First-principles data

r2SCAN predicts that Cs3KZn2F9 (P-3m1) has a site moments (Zn) of 0.15 μB.

r2SCAN gives rhombohedral Ta2V3Al (R-3m) a states at the Fermi level per eV per atom of its element (Ta 5d) of 0.73, a states at the Fermi level per eV per atom of its element (V 3d) of 1.15 and a states at the Fermi level per eV per atom of its element (Al 3p) of 0.14.

r2SCAN gives La2PtSn3 (Cm) a volume of 26.6 Å³ per atom.

r2SCAN predicts that tetragonal Sr2Pt3ZnGa4 (P-4m2) has an interband ε2 (0.5 eV) of 84, an interband ε2 (0.75 eV) of 53, an interband ε2 (1 eV) of 34, an interband ε2 (1.25 eV) of 24, an interband ε2 (1.5 eV) of 20 and an interband ε2 (2 eV) of 14.

HSE06 gives rhombohedral AmO2F2 (R-3m) a calculated least direct gap of 4.36 eV.

r2SCAN+U predicts that MgMnGeO4 (Pnma) has a gap slope with pressure of -18.9 meV/GPa, a calculated gap slope with log volume of 2.25 eV, a calculated least direct gap slope with log volume of 2.10 eV, a log moment slope with log volume of 0.07 and a hydrostatic bulk modulus of 119 GPa.

HSE06 predicts that monoclinic Na2Mn(SO4)2 (C2/c) has a calculated band gap of 6.08 eV.

r2SCAN predicts that monoclinic Hf4V2In5 (P2/m) has a calculated band gap with spin-orbit coupling of 0.00 eV.

r2SCAN predicts that hexagonal YCuO3 (P63cm) has an absorption of a small sphere in water (400 to 700 nm) of 24 μm²/μm³ and an absorption of a small sphere in water (700 to 1350 nm) of 6.9 μm²/μm³.

HSE06 gives orthorhombic CeRu2SiC (Cmcm) a calculated band gap of 0.00 eV.

r2SCAN predicts that monoclinic Mg2AgAuAs2 (Pm) has a volume of 20.1 Å³ per atom.

r2SCAN shifted to the HSE06 gap gives tetragonal Ti2Pd2GaSb (I-42d) a refractive index at long wavelengths of 4.59, an electronic permittivity of 21.1, a refractive index at 589 nm of 4.97, a birefringence at long wavelengths of 0.019, a birefringence at 589 nm of 0.035 and an onset of direct absorption at 1 per μm of 1.13 eV.

r2SCAN shifted to the HSE06 gap gives orthorhombic TlCm3O6 (Cmc21) a refractive index at long wavelengths of 2.23, an electronic permittivity of 4.98, a refractive index at 589 nm of 2.41, a birefringence at long wavelengths of 0.159, a birefringence at 589 nm of 0.274 and an onset of direct absorption at 1 per μm of 2.17 eV.

r2SCAN predicts that tetragonal NdRhSi3 (I4mm) has a bulk modulus of 126 GPa.

r2SCAN gives tetragonal Co3NiPt4 (I4/mmm) a states at the Fermi level of 0.77 per eV per atom.

r2SCAN gives orthorhombic CaLaZn4 (Imm2) a states at the Fermi level of 0.76 per eV per atom.

HSE06 gives monoclinic Mn(NH3)2Br2 (C2/m) a calculated band gap of 4.44 eV.

r2SCAN+rVV10 predicts that LaSe2 (P4/nmm) has a mean Bader basin volume (La) of 20.6 Å³ and a mean Bader basin volume (Se) of 28.0 Å³.

r2SCAN gives orthorhombic SrMgPt (Pnma) a shear modulus of 27.0 GPa, a Young's modulus of 69.9 GPa, a Poisson ratio of 0.29, a density of 7.07 g/cm³, a hydrostatic bulk modulus of 56.1 GPa and a universal anisotropy index of 0.51.

HSE06 predicts that monoclinic AgCrF5 (C2/m) has a sizes of the largest moments within atomic spheres (Cr) of 2.40 μB and a sizes of the largest moments within atomic spheres (Ag) of 0.64 μB.

r2SCAN+rVV10 gives monoclinic K2Cd2Te2S (C2/m) an energy above hull of 4 meV/atom, a cohesive energy of 2.75 eV/atom, a density of 4.31 g/cm³ and a formation energy with spin-orbit coupling of -0.949 eV/atom.

r2SCAN predicts that Sr2Zn4GeSi3 (P-4m2) has a volume of 19.4 Å³ per atom.

r2SCAN predicts that monoclinic Ca2AuZn (P21/m) has an interband ε2 (3 eV) of 4.7 and an interband ε2 (5 eV) of 4.2.

r2SCAN predicts that UO2Cl2 (Pnma) has a bulk modulus of 28 GPa.

r2SCAN predicts that monoclinic LiCa2PuS4 (P2/m) has an electron mass (along b) of 6.2 m_e and an electron mass (at 3° from [101]) of 29 m_e.

r2SCAN gives monoclinic Nb2V2Mo3 (C2/m) an electrons per atom (filled shells, Nb 4d) of 4.3, a band centre from the Fermi level (filled shells, Nb 4d) of -2.00 eV, an electrons per atom (filled shells, V 3d) of 3.9, a band centre from the Fermi level (filled shells, V 3d) of -1.47 eV, an electrons per atom (filled shells, Mo 4d) of 5.3 and a band centre from the Fermi level (filled shells, Mo 4d) of -2.25 eV.

r2SCAN gives orthorhombic Pd14CuIn (Amm2) a magnetisation of 0.17 T and a spin polarisation at Fermi level of -59 %.

r2SCAN+rVV10 predicts that monoclinic C6H12Cl2CuN4O4 (P21/c) has a volume of 9.8 Å³ per atom. As measured, it has a volume of 10.05 Å³/atom (100 K, diffraction).

r2SCAN shifted to the HSE06 gap predicts that trigonal Li14Mn2Se9 (P-3) has a refractive index at long wavelengths of 2.04, an electronic permittivity of 4.15, a refractive index at 589 nm of 2.11, a birefringence at long wavelengths of 0.006, a birefringence at 589 nm of 0.007 and a Abbe number of 20.

r2SCAN predicts that orthorhombic Ba2ZrF8 (Pnma) has a calculated least direct gap of 6.91 eV.

r2SCAN predicts that tetragonal Rh5ZnIn4 (P4/mmm) has a shear modulus of 72.7 GPa, a Young's modulus of 192 GPa, a Poisson ratio of 0.32, a density of 10.9 g/cm³, a hydrostatic bulk modulus of 177 GPa and a universal anisotropy index of 0.36.

r2SCAN+rVV10 predicts that monoclinic AuTe2F (Cm) (remark: metallic, and in good metals electrons carry most of the heat) has a bulk over shear modulus of 2.22, a longitudinal sound speed of 2.74 km/s, a transverse sound speed of 1.45 km/s, a mean sound speed of 1.62 km/s, a Debye temperature of 167 K and a minimum lattice thermal conductivity of 0.37 W/(m K).